Simulation summary

Formula, Symmetry, Case, Functional, Remark, Result, experimental value
Y3U2Ru4, C2/m, -, r2SCAN, -, volume 22.1 Å³/atom, -
MgSO4, Pnma, -, r2SCAN, -, energy of formation -2.12 eV/atom, "formation enthalpy -1290 kJ/mol (powder, 298.15 K, HCl solution calorimetry by Ko and Daut)"
Cu2MgIn2S5, C222, -, HSE06, -, computed band gap 1.54 eV, -
PdGa, P213, (100) surface, r2SCAN, "on (100), next to Ga and Pd", energy of H2's fragments side by side in r2SCAN 0.25 eV, -
BaIn2P2, P63/mmc, (21-30) facet, r2SCAN+rVV10, -, surface energy 0.84 J/m2, -
NaBiO2, C2/c, (110) facet, r2SCAN, -, surface energy 0.37 J/m2, -
Sc6RuBi2, P-62m, -, r2SCAN, -, volume 23.2 Å³/atom, -
LaPa2O6, P-3m1, -, HSE06, -, computed least direct gap 0.97 eV; density 9.22 g/cm³; energy above competing phases 19 meV/atom, -
GeNbTe6, P21/m, non-spin-polarized, r2SCAN+rVV10, -, volume 29.2 Å³/atom, -
Th2GeI2, R-3m, (0001) facet, r2SCAN+D4, -, surface energy 0.09 J/m2, -
Bi3Ga5O12, Ia-3d, (211) facet, r2SCAN, -, surface energy 1.12 J/m2, -
ScHf2Sb, Cmcm, (010) facet, RPBE, "on (010), next to Sc", energy of H2O's fragments side by side in RPBE -1.47 eV, -
NaSbBr4, P2/c, (011) facet, r2SCAN+rVV10, -, surface energy 0.23 J/m2, -
TaRu2, Pnma, -, HSE06, -, computed band gap 0.00 eV, -
NaGeSbO5, C2/c, -, r2SCAN+rVV10, -, volume 12.2 Å³/atom, volume 12.40 Å³/atom (diffraction)
PtTe2, P-3m1, -, r2SCAN, -, bulk modulus 40 GPa, -
CuAlP2Se6, P312, -, HSE06, -, computed band gap 1.73 eV, -
GeSi7O16, Immm, -, r2SCAN, -, bulk modulus 302 GPa, -
V2Fe3Pt3, P4/mmm, "(001) surface, slab: large", "learned potential, on a structure that it relaxed and DFT didn't", -, "adsorption energy of O by a learned potential, on a structure that it relaxed and DFT didn't -1.09 eV", -
CdAlSbS, R3m, -, r2SCAN+rVV10, -, density 4.51 g/cm³; energy above competing phases 37 meV/atom; cohesive energy 3.28 eV/atom, -
double perovskite Ca2ScSbO6, -, -, r2SCAN+rVV10, -, volume 12.1 Å³/atom, -
NaAg2CuTe2, C2/m, -, r2SCAN, -, energy of formation -0.33 eV/atom, -
ordered In0.5Ga0.5AlO3, Pna21, -, DD-r2SCANH with spin-orbit coupling, -, computed band gap 6.15 eV, -
Ca2CuO2Cl2, I4/mmm, -, r2SCAN+rVV10, -, computed band gap 0.72 eV, optical gap 2.04 eV (charge-transfer peak in steady-state reflectivity at room temperature)